* Sc2AlN3 (Immm): r2SCAN (remark: without LO-TO splitting) highest phonon wavenumber at q = 0 (without LO–TO splitting) 639 cm⁻¹
* MgAl3 (Pm-3m), on the lattice of MgGa3: AM05 (remark: doubtful) mean magnitude of the group velocity on the Fermi surface 12.73 10⁵ m/s
* SnPb2S2Te (P-3m1), +2.4% [0001] uniaxial strain, lateral dimensions fixed: r2SCAN computed bandgap 0.41 eV
* CuWTi (P4/nmm): PBEsol C33 316.1 GPa, C44 86.96 GPa, direction-averaged Drude plasma frequency 4.535 eV, intraband plasma frequency ωp (E ∥ ab) 4.933 eV, ωp ∥ c 3.610 eV, orientationally averaged ρλ figure of merit 11.20 10⁻¹⁶ Ω m²
* NaLiTa2S4 (P-3m1), -1.5% biaxial strain in the (0001) plane, other dimensions held: LDA+SOC (remark: without LO-TO splitting) highest phonon wavenumber at q = 0 (without LO–TO splitting) 454 cm⁻¹
* zincblende GaSb, under biaxial strain of +0.8% in the (111) plane: PBEsol lowest zone-center optical phonon frequency (negative if imaginary) 215.7 cm⁻¹, average lattice thermal conductivity at 300 K 30.27 W/(m K), lattice thermal conductivity perpendicular to the c axis at 300 K 29.88 W/(m K), c-axis lattice thermal conductivity at 300 K 31.03 W/(m K), average κL at 300 K (isotopically pure) 31.03 W/(m K); vs observed: unstrained GaSb (F-43m): thermal conductivity = 40 W/(m K) (300 K); unstrained GaSb (zincblende, F-43m): thermal conductivity = 0.32 W/(cm K) (single crystal, 300 K)
* NiCo2Au3O6 (C2/m): PBEsol (remark: not the ground state) net magnetization 0.08 μB per atom
* ZrGe2S5Te (Cm): r2SCAN+rVV10 volume per atom 23.5 Å³/atom
* Al2Ga3As4Sb (Cm): r2SCAN formation enthalpy -0.45 eV atom⁻¹
* KInSi2O6 (C2/c): r2SCAN+D3(BJ) (remark: doubtful: it includes the strain energy of another functional's geometry) formation enthalpy -2.67 eV atom⁻¹
* W6MoTa (Cmmm): r2SCAN formation enthalpy -0.05 eV atom⁻¹
* HfSnTe4 (C2/m): r2SCAN+D3(BJ) volume per atom 32.0 Å³/atom
* CuZnSr2O4 (Amm2): PBEsol+SOC DOS within ~0.4 eV of EF 0.454 states/eV per atom, largest local spin magnetic moment μ_spin 0.476 μ_B, highest atom-resolved orbital moment mL in absolute value 0.054 μ_B
* In2TlKCl4 (P2/m): DD-RSH-CAM computed direct band gap 3.449 eV
* HgCd2MgSe4 (Pmm2): rMS-RPBEl computed direct band gap 0.753 eV
* AuK3SeS (R3c): HSE06 computed bandgap 3.27 eV
* Ca2La4CoNi3 (Cm), +2% biaxial strain in the (001) plane, other dimensions held: PBEsol lowest zone-center optical phonon frequency (negative if imaginary) 51.26 cm⁻¹
* AuLaSe2 (Pnnm): TPSSh computed bandgap 2.21 eV
* Al3NiCo2 (C2/m), under biaxial strain of -1.5% in the (001) plane: HSE06 volume per atom 11.5 Å³/atom
* AgCaSb (P63mc): SCAN+rVV10 formation enthalpy -0.78 eV atom⁻¹
* PdAuY2 (Fm-3m), lattice fixed to that of Y2RhPd: r2SCAN nearest-neighbor distance averaged over all atoms 2.994 Å, ⟨d⟩ from the Au site to its 8 NNs 2.994 Å
* NiMn2Ge (P4/mmm): r2SCAN+rVV10 net magnetization 1.92 μB per atom
* ZnCa2Sr3N3Cl3 (Cm): PBEsol isotropic aggregate VS 2.912 km s⁻¹, Debye characteristic temperature from elastic data 356.8 K
* ScLaO2Te (I4mm): PBEsol (remark: doubtful: the cell is unstable against strain in DFT) C11 175.2 GPa, C12 44.12 GPa, C13 43.20 GPa, C33 125.4 GPa, C44 -15.25 GPa